At the DFT-PBEsol level, CuAu-ordered AlGaN2 (space group P-4m2) shows a volume of 11 A^3/atom.
At the DFT-PBE level, ZrGe2SiO8 (space group C2) shows a volume of 18 A^3/atom.
According to PET-OMat-S (machine-learned potential), GeSi3 (space group C2/m) has a lowest ω_opt(Γ) (< 0 if imaginary) of 92.53 cm^-1.
According to DFT-PBEsol, Mn5Co4Ni (space group P4/mmm) has a spin polarisation near the Fermi level of 64.02 % and a highest spin moment of any atom of 3.161 μ_B.
According to DFT-PBE, GeSi5 (space group P3m1) (at 1 GPa) has a volume of 21 A^3/atom.
According to vdW-DF-cx, Cu2NF (space group P-4m2) has a volume of 12 A^3/atom.
At the DFT-PBE level, rock salt PbSe (space group Fm-3m) ((001) biaxial strain, ε = +0.8%) (remark: without LO-TO splitting) shows a highest Γ-point phonon frequency of 34 cm^-1. In the lab, unstrained PbSe (Fm-3m) shows a zone-centre TO phonon of 44 cm⁻¹ (300 K).
According to DFT-PBE, NbTaCSi (space group P4/mmm) has a volume of 14 A^3/atom.
At the DFT-PBE level, GeSi2C3 (space group P6_3mc) (remark: without LO-TO splitting) shows a highest Γ-point phonon frequency of 903 cm^-1.
At the DFT (LDA) level, L21 FeCo2Ge (external pressure of 5 GPa) shows a calculated electronic band gap of 0.0 eV.
According to vdW-DF-C09, In4Ga2NSb5 (space group P3m1) has an enthalpy of formation of 0.1 eV per atom.
According to r²SCAN+D3(BJ)-ATM+SOC, cubic AlLaO3 (space group Pm-3m) (+3% uniaxial strain along [110]) has a volume of 11 A^3/atom. When unstrained AlLaO3 (Pm-3m) is measured, the volume is 11.08 Å³/atom (diffraction).
At the WC level, MnCoPtNi (space group Pmmm) shows a calculated electronic band gap of 0.0 eV.
According to DFT-PBEsol, Ni3Sn2Bi2 (space group C2/m) ((010) biaxial strain, ε = -2%) has an elastic strain energy of 6.528 meV atom⁻¹ and a mean biaxial stress (tension positive) of -2.973 GPa.
At the PBE+D3(BJ) level, ordered InTe0.375Se0.375S0.25 (space group Pm) ((001) biaxial strain, ε = +2%) shows an elastic strain energy of 4.633 meV atom⁻¹ and a mean biaxial stress (tension positive) of 1.171 GPa.
According to mBJ, SrPbSn2O6 (space group P4/mmm) (remark: doubtful) has a hole effective mass (harmonic mean over directions) of 1.496 m0.
According to DFT (LDA), ScGe2GaTe5 (space group P3m1) has a density of electronic states g(E) within roughly 0.2 eV on either side of the Fermi level of 0.413 states/eV per atom.
At the SCAN level, In5AlP6 (space group P-4m2) (external pressure of 3 GPa) shows a hole effective mass (harmonic mean over directions) of 0.225 m0.
At the B3LYP level, Ag2Cu2OS (space group Cmm2) ([100] axis strained uniaxially by -1%) shows a calculated electronic band gap of 2.2 eV.
At the DFT-PBE level, Sr2RuNbO6 (space group P4/mmm) (external pressure of 1.5 GPa) shows a net magnetization of 0.0 μ_B/atom.
According to DFT-PBE, Li2Mg3As2Se (space group P4/mmm) has an enthalpy of formation of -0.7 eV per atom.
According to DFT-PBE, Al2NP (space group P3m1) (external pressure of 15 GPa) (remark: without LO-TO splitting) has a highest Γ-point phonon frequency of 704 cm^-1.
According to DFT-PBE, LiAgF2 (space group R-3m) has a mass per unit volume of 5.025 g cm⁻³, an avg. NN distance rNN of 2.063 Å, a lattice constant a of 3.043 Å, a c of 18.89 Å and a smallest separation between any silver atom and another atom of 2.079 Å.
According to DFT-PBEsol, Ga2AlSb3 (space group I-4m2) has a shear sound speed (polycrystalline) of 2.470 km s⁻¹ and a ΘD (elastic) of 265.4 K.
At the PBE+U level, Rb4NiSi2O7 (space group P-1) shows a lattice constant a of 6.425 Å, a unit cell dimension b of 7.137 Å and a c of 7.287 Å.
According to WC, Sr2TiNbO6 (space group P4/mmm) has a density of electronic states g(E) within roughly 0.2 eV on either side of the Fermi level of 0.208 states/eV per atom.
At the DFT-r2SCAN level, ordered SrZr0.5Ti0.5O3 (space group I4/m) ([110] axis strained uniaxially by -2.25%) (remark: doubtful) shows a hole effective mass (harmonic mean over directions) of 2.062 m0.
According to DFT-r2SCAN, Mo2P3F3 (space group Cmmm) (external pressure of 6 GPa) has a density of electronic states g(E) within roughly 0.2 eV on either side of the Fermi level of 0.373 states/eV per atom.
At the DFT (LDA) level, Co3NiSi4 (space group R3) (remark: doubtful: it includes the strain energy of another functional's geometry) shows an enthalpy of formation of -0.7 eV per atom.
According to WC, a nanosheet of Ti2Te2P has a density of electronic states g(E) within roughly 0.2 eV on either side of the Fermi level of 0.457 states/eV per atom.
At the DFT-PBE level, a nanosheet of Bi2S3 shows an enthalpy of formation of -0.4 eV per atom.
According to MACE-MPA-0 (machine-learned potential), CdZn2O3 (space group P3m1) has a Voigt–Reuss–Hill shear modulus of 29.39 GPa, a Hill Young's modulus EH of 80.99 GPa, an elastic constant C11 of 147.9 GPa, an elastic constant C12 of 86.59 GPa, an elastic constant C13 of 85.24 GPa and an elastic constant C33 of 189.0 GPa.